Simulation summary

According to GGA-PBEsol, MgGeO3 [R32] (remark: doubtful) has a harmonic mean of the directional hole effective masses of 2.489 m_e.
At the AM05 level, zinc blende Si0.5Ge0.5 (+1% biaxial strain in the (110) plane) shows an elastic strain energy of 2.441 meV per atom and an average in-plane stress (tensile positive) of 1.735 GPa.
At the HSE06+D3(BJ) level, AgAuCl4 [C2/c] (+2% biaxial strain in the (001) plane) shows a lowest zone-center optical phonon frequency (negative if imaginary) of 26.55 cm⁻¹.
According to PET-MAD-S 1.6 (machine-learned potential), InGaAl3N5 [R3m] (remark: without LO-TO splitting) has a highest Γ-point phonon frequency of 830 cm⁻¹.
At the GGA-PBEsol level, ZnInAlS4 [I-4] shows an enthalpy of formation of -0.84 eV/atom.
At the GGA-PBEsol level, Al3B2As5 [R3m] (+2.4% biaxial strain in the (10-10) plane, other dimensions held) shows a lowest zone-center optical phonon frequency (negative if imaginary) of 53.19 cm⁻¹.
According to r²SCAN, ScGaAl2N4 [P-42m] has an a-axis length of 4.515 Å, a lattice parameter c of 4.572 Å, a mass density of 4.004 g cm⁻³, a nearest-neighbor distance averaged over all atoms of 1.938 Å, a minimum first-shell coordination distance d_min of Ga of 1.979 Å and a longest Ga bond length in the first coordination shell of 1.979 Å.
At the MACE-MPA-0+D3(BJ) (machine-learned potential) level, Li2TeI6 [P-31m] shows an elastic stiffness c44 of 4.10 GPa and a Poisson's ratio (Voigt–Reuss–Hill average) of 0.275.
At the PBEsol+SOC level, LiZrPtIn [F-43m] shows a calculated Eg of 1.05 eV.
At the r²SCAN level, BaAgAuF6 [C2] (remark: without LO-TO splitting) shows a highest Γ-point phonon frequency of 601 cm⁻¹.
At the GGA-PBEsol level, InTe [Pnnm] shows an enthalpy of formation of -0.26 eV/atom. When InTe (I4/mcm) is measured, the formation enthalpy is -71.2 kJ/mol (298.15 K, direct synthesis in a calorimetric bomb).
At the GGA-PBEsol level, Hf4GaPbAs6 [I-42m] (remark: without LO-TO splitting) shows a highest Γ-point phonon frequency of 259 cm⁻¹.